Within DFT (r2SCAN), rock salt HK is found to have a compression modulus of 15 GPa. As measured, it has a bulk modulus of 15.6 GPa (powder, high-pressure X-ray diffraction). Within DFT (r2SCAN), perovskite O<sub>3</sub>RuY(201) (remark: may be polar) is found to have a specific surface energy of 1.6 J/m^2. CaI<sub>6</sub>Th (space group P-31c) was studied in r2SCAN+rVV10, where its crystal density equals 4.80 g cm⁻³, its ΔE vs. competing phases equals 6 meV/atom and its crystal binding energy relative to isolated atoms equals 3.69 eV per atom. Within DFT (r2SCAN), F<sub>7</sub>RbSc<sub>2</sub>(130) (space group Cmmm) is found to have a specific surface energy of 0.5 J/m^2. I<sub>8</sub>In<sub>2</sub>Sr (space group C2/m) was studied in r2SCAN+rVV10, where its net magnetization equals 0.0 μB/atom. ZrGeTe4 (space group Cmc21) was studied in r2SCAN+rVV10, where its formation energy equals -0.6 eV per atom. Within DFT (r2SCAN), Eu2MgH6 (space group P-3m1) is found to have a formation energy of -0.5 eV per atom. Ca<sub>2</sub>O<sub>3</sub>V (space group P-3m1) was studied in r2SCAN+U, where its average volume per atom equals 12 Å3/atom.